Computed values

monoclinic Na$_4$Sr$_2$SiP$_4$ [#9]
functional: r2SCAN meta-GGA
bulk modulus: 36 GPa

Tl2Ag2GeTe4 [P2/c]
functional: HSE06 hybrid DFT
calculated band gap: 0.00 eV

rhombohedral SiAsSe$_3$ [#148]
functional: HSE06 hybrid DFT
calculated least direct gap: 1.93 eV

tetragonal Ag$_2$BeSiTe$_4$ [#82], (110) surface plane
functional: r2SCAN meta-GGA
surface energy: 0.42 J/m²

rhombohedral HgCdTeSe [#160]
functional: r2SCAN+rVV10
energy of formation: -0.40 eV per atom

Sr2LaIrO6 [R-3]
functional: r2SCAN meta-GGA
density: 6.75 g/cm³
energy above competing phases: 40 meV/atom
cohesive energy: 5.67 eV/atom
states at Fermi level: 0.17 per eV per atom

tetragonal BaSrMgTeO$_6$ [#129]
functional: HSE06 hybrid DFT
calculated band gap: 4.19 eV

tetragonal LaNi$_2$P$_2$ [#139]
functional: r2SCAN meta-GGA
calculated band gap: 0.00 eV
measured: band gap = 0 eV (metallic, no gap)

monoclinic Na$_5$Ni$_9$O$_{16}$ [#10]
functional: r2SCAN meta-GGA
volume: 9.9 Å³ per atom

orthorhombic Sc$_3$CrC$_4$ [#71]
functional: r2SCAN meta-GGA
largest atomic moment: 2.26 μB
magnetisation: 0.00 T
size of the spin polarisation at Fermi level: 0.00 %
lead of parallel spins over the best other order: -272 meV per magnetic atom

tetragonal TaCu$_3$ [#123], (110) surface plane
functional: r2SCAN meta-GGA
work function: 4.47 eV

tetragonal La$_5$Ag$_3$ [#140]
functional: r2SCAN meta-GGA
bulk modulus: 43 GPa

CaV3O6 [P42/nmc]
functional: r2SCAN+U
energy of formation: -2.69 eV per atom

cubic Mo$_3$Ir [#223], (210) surface plane
functional: DFT-LDA
surface energy: 3.27 J/m²

CrNb4S8 [P63/mmc]
functional: r2SCAN+rVV10
largest atomic moment: 2.62 μB
magnetisation: 0.00 T
size of the spin polarisation at Fermi level: 0.00 %
lead of parallel spins over the best other order: -9 meV per magnetic atom
measured: ordered moment = 1.5 μB (for Cr, 4.2 K)

MoSi2-type Ti$_2$Pd [#139]
functional: r2SCAN meta-GGA
density: 7.03 g/cm³
energy above competing phases: -31 meV/atom
cohesive energy: 4.94 eV/atom
states at Fermi level: 0.58 per eV per atom

hexagonal GdNi$_4$B [#191]
functional: r2SCAN meta-GGA
volume: 12.3 Å³ per atom

La4Si2O7Se3 [I41/amd]
functional: HSE06 hybrid DFT
Young's modulus in HSE06: 121 GPa
shear modulus in HSE06: 46 GPa
bulk modulus in HSE06: 105 GPa
Young's modulus over density: 21.0 GPa cm³/g

pyrophanite (manganese titanate) [#148]
functional: HSE06 hybrid DFT
largest atomic moment: 4.17 μB
magnetisation: 0.00 T
lead of parallel spins over the best other order: -39 meV per magnetic atom
measured: ordered moment = 4.55 μB (trigonal, for Mn, 4.2 K)

triclinic FeTa$_2$S$_6$ [#1]
functional: r2SCAN+U
density: 5.32 g/cm³

hexagonal Hf$_2$Co$_{12}$P$_7$ [#174]
functional: r2SCAN meta-GGA
net moment: 0.34 μB per atom

orthorhombic magnesium orthovanadate (Mg$_3$V$_2$O$_8$) [#64]
functional: r2SCAN+rVV10
volume: 10.9 Å³ per atom

rhombohedral AlSiTe [#166]
functional: the RPA on formation and cohesion (on r2SCAN's orbitals)
formation energy by the RPA: -0.37 eV per atom
cohesive energy by the RPA: 3.68 eV per atom

rhombohedral Y$_4$Ni$_3$Pb$_4$ [#146]
functional: r2SCAN meta-GGA
volume: 24.3 Å³ per atom